We ran HSE06+D3 on Ti2Ga (P6_3/mmc, hexagonal) and found that its lattice parameter along the a axis is 4.434 Å and its c is 5.369 Å. As measured, it has a = 4.514 Å (B8_2 (Ni2In type)).
When YbIn3 (Pm-3m) is calculated with PBEsol, the lattice parameter along the a axis is 4.557 Å. Experimentally, it has a = 4.611 Å (diffraction).
We ran vdW-DF3-opt2 on L21 Ru2MnGe and found that its lattice parameter along the a axis is 5.963 Å. Experimentally, it has a = 5.985 Å (powder).
When SrSn2Se4 (Fdd2) is calculated with PBE, the lattice parameter along the a axis is 21.658 Å, the b-axis length is 21.868 Å and the c is 14.772 Å. Measurements on SrSn2Se4 (Fdd2) find a = 21.892, b = 21.893, c = 13.547 Å (293 K, diffraction, on the paper's own axes).